Calculated properties

Task: estimate the r2SCAN result for tetragonal CaLa2Ga3 in P4/mmm (under uniaxial strain of +1.2% in the [001] direction).
Answer: volume 26.1 Å³/atom

Task: estimate the optB88-vdW result for ZnBiAsSe in R3m.
Answer: formation energy -0.24 eV/atom

Task: estimate the HSE06 result for tetragonal FePtCu2 in P4mm.
Answer: calculated band gap 0.00 eV

Q: What does PBEsol give for RhTi3 in Pm-3m (remark: without LO-TO splitting)?
A: The highest zone-center phonon is 295 cm-1.

Q: What does PBEsol give for monoclinic Ba2Bi2O2S3 in C2/m (biaxial ε_∥ = -0.75%, (100) plane)?
A: The energy relative to the unstrained cell is 0.643 meV/atom and the mean in-plane stress, positive in tension is -0.576 GPa.

Q: What does HSE06+BSE give for cubic NaBaSrO6I in F-43m?
A: The binding energy of the lowest direct exciton is 1.143 eV and the refractive index at 589 nm with excitons is 1.890.

Task: estimate the MS1 result for trigonal Al3NPSb in P3m1 (remark: doubtful).
Answer: density of states within about 0.2 eV of the Fermi level 0.187 states/eV per atom

Q: What does PBEsol give for rhombohedral ZnHgSn2O6 in R3 (using the ZnHgPb2O6 cell parameters)?
A: The lowest optical phonon at the zone centre (negative if imaginary) is 43.99 cm⁻¹.

Q: What does rVV10 give for orthorhombic TiWSi2O8 in Imm2?
A: The magnetic moment is 0.05 μB/atom.

Task: estimate the PET-OMat-S (machine-learned potential) result for orthorhombic CaLaGa4 in Imm2 (remark: doubtful: it relaxed to a cell whose proportions differ from the given one's by over 8%).
Answer: bulk modulus 53 GPa

Task: estimate the r2SCAN result for orthorhombic MgZnO2 in Pmmn (biaxial ε_∥ = +2%, (100) plane).
Answer: volume 9.8 Å³/atom

Q: What does HSE06+D3(BJ) give for rhombohedral YZnAsS in R-3m (using the YZnPS cell parameters)?
A: The calculated band gap is 1.48 eV.

Task: estimate the PET-OMAD-S (machine-learned potential) result for tetragonal Cs2Ca2AsBi in P4mm.
Answer: elastic constant C44 6.97 GPa, Poisson's ratio (Hill average) 0.264, longitudinal speed of sound in a polycrystal 2.692 km/s, transverse speed of sound in a polycrystal 1.525 km/s and elastic Debye temperature 148.1 K

Task: estimate the r2SCAN+SOC result for hexagonal ZrNbAlC in P6_3mc.
Answer: density of states within about 0.2 eV of the Fermi level 0.325 states/eV per atom

Task: estimate the HISS result for triclinic Sr4MgZnAl2In4 in P1.
Answer: volume 28.0 Å³/atom

Q: What does HSE06 give for orthorhombic Ge3Si in Pmma?
A: The calculated band gap is 0.90 eV.

Task: estimate the MACE-MPA-0 (machine-learned potential) result for Ag3P in Pmmn.
Answer: volume 17.4 Å³/atom

Q: What does LDA (VWN) give for CoSn2 in I4/mcm (+1.2% uniaxial strain along [100])?
A: The density of states within about 0.2 eV of the Fermi level is 0.503 states/eV per atom.

Q: What does PBEsol give for orthorhombic CdHgTe2 in Pmn2_1 (at p = 1 GPa)?
A: The volume is 33.6 Å³/atom.

Task: estimate the HISS result for monoclinic FeCo3Pd2 in P2/m (using the FeCo3Ni2 cell parameters).
Answer: calculated band gap 0.00 eV

Q: What does PBEsol give for orthorhombic Ta2WTi3 in Amm2 (using the Ta2WMo3 cell parameters)?
A: The resistivity at 300 K is 46.1 μΩ cm.

Task: estimate the PET-OMAD-S (machine-learned potential) result for Ba2ZnAl in R3m.
Answer: lowest optical phonon at the zone centre (negative if imaginary) 50.03 cm⁻¹

Q: What does BEEF-vdW give for tetragonal Mo2Ni4Al3Ga3 in I4/mmm?
A: The density of states within about 0.4 eV of the Fermi level is 0.541 states/eV per atom.

Q: What does PBEsol give for triclinic BaCuAgSnS3Se in P1?
A: The formation energy is -0.78 eV/atom.

Task: estimate the PBEsol result for Ga4AlBN6 in R3.
Answer: hole mass (harmonic mean over directions) 0.664 m_e, shear modulus (Hill average) 124.5 GPa, Young's modulus (Hill average) 311.7 GPa, elastic constant C11 389.6 GPa and elastic constant C12 138.5 GPa

Q: What does r2SCAN give for BaBSe3 in P1 (remark: without LO-TO splitting)?
A: The highest zone-center phonon is 823 cm-1.

Task: estimate the PBEsol result for SrNi2F6 in P-31m.
Answer: formation energy -2.40 eV/atom

Q: What does r2SCAN give for monoclinic Ac4N2Se2O in Cm?
A: The shear modulus (Hill average) is 22.50 GPa, the Young's modulus (Hill average) is 58.65 GPa, the highest zone-centre vibration of the computed cell is 521.6 cm⁻¹, the Poisson's ratio (Hill average) is 0.303, the longitudinal speed of sound in a polycrystal is 3.355 km/s and the transverse speed of sound in a polycrystal is 1.782 km/s.

Q: What does r2SCAN give for AlPO4 in P2/c?
A: The lowest optical phonon at the zone centre (negative if imaginary) is 299.5 cm⁻¹, the mean electronic relative permittivity is 3.317 and the long-wavelength refractive index (mean over directions) is 1.821.
When AlPO4 (P3221) is measured, the electronic permittivity is 2.32 (in the basal plane, optical value quoted from Weber's handbook). When AlPO4 (berlinite, P3121) is measured, the refractive index is 1.524 (at 589 nm).

Task: estimate the LDA result for tetragonal TiCo3Al2 in P4/mmm (remark: doubtful: it includes the strain energy of another functional's geometry).
Answer: formation energy -0.57 eV/atom

Q: What does r2SCAN give for cubic CaTiF6 in Fm-3m (+2% uniaxial deformation along [110], cell otherwise fixed)?
A: The mean distance to the nearest neighbour is 1.921 Å, the shortest distance from F to its first shell of neighbours is 1.871 Å and the longest distance from F to its first shell of neighbours is 1.877 Å.

Q: What does r2SCAN+D3(BJ) give for orthorhombic InGaO3 in Cmc2_1?
A: The lowest optical phonon at the zone centre (negative if imaginary) is 73.06 cm⁻¹.